Computed values

Compound; Space group; Functional; Remark; Result; lab value
Zr6In4C3H2; P3m1, trigonal; DFT (r2SCAN); -; volume per atom 16.7 Å3/atom; -
CrTa5S4; Aem2; DFT (r2SCAN); -; "modulus of elasticity in shear 67 GPa; Young modulus 169 GPa"; -
ordered Ba0.25Sr0.75Ni; P3m1, trigonal; DFT (r2SCAN); the magnetic order is undecided; "largest site-resolved magnetic moment 0.30 Bohr magnetons; saturation magnetic polarisation Js 0.00 T; abs(P(EF)) 3 %; energetic preference for ferromagnetism over the lowest-lying alternative ordering -3 meV per magnetic atom"; -
RbTlCa2Re2O10; P4/nmm, tetragonal; DFT (r2SCAN); -; E_form -2.21 eV atom⁻¹; -
KGa3O5; P212121, orthorhombic; DFT (r2SCAN); -; volume per atom 14.5 Å3/atom; -
Cu2ZnGeSe4; I-4, tetragonal; hybrid DFT (HSE06); -; "theoretical lowest direct bandgap 1.09 eV; theoretical energy gap including spin-orbit interaction 1.02 eV"; band gap = 1.38 eV (powder, diffuse reflectance)
Li10Mg3Zn7N10; P-4m2, tetragonal; hybrid DFT (HSE06); -; theoretical lowest direct bandgap 2.17 eV; -
TiFeIrGa (110) surface; F-43m, cubic; r²SCAN+rVV10; -; E_surf 2.53 J m-2; -
RaSiSe3; Pnma, orthorhombic; hybrid DFT (HSE06); -; "theoretical lowest direct bandgap 3.02 eV; theoretical energy gap including spin-orbit interaction 2.95 eV"; -
Si3Te2O12; R-3, rhombohedral; hybrid DFT (HSE06); -; magnetic moment per atom 0.00 Bohr magnetons per atom; -
MgPdAl; Pnma, orthorhombic; DFT (r2SCAN); -; "modulus of elasticity in shear 32 GPa; Young modulus 86 GPa"; -
CsLiBeGeP4; I-4; r²SCAN+rVV10; -; E_form -0.44 eV atom⁻¹; -
Ta2GaN; P63/mmc, hexagonal; DFT (r2SCAN); -; E_form -0.71 eV atom⁻¹; -
La2AlCrO6; R-3, rhombohedral; r²SCAN+U; -; "largest site-resolved magnetic moment 2.38 Bohr magnetons; saturation magnetic polarisation Js 0.00 T; energetic preference for ferromagnetism over the lowest-lying alternative ordering -5 meV per magnetic atom"; -
PdAg2; C2/m, monoclinic; DFT (r2SCAN); -; E_form -0.07 eV atom⁻¹; -
barite-type BaCrO4; -; r²SCAN+U; -; magnetic moment per atom 0.00 Bohr magnetons per atom; -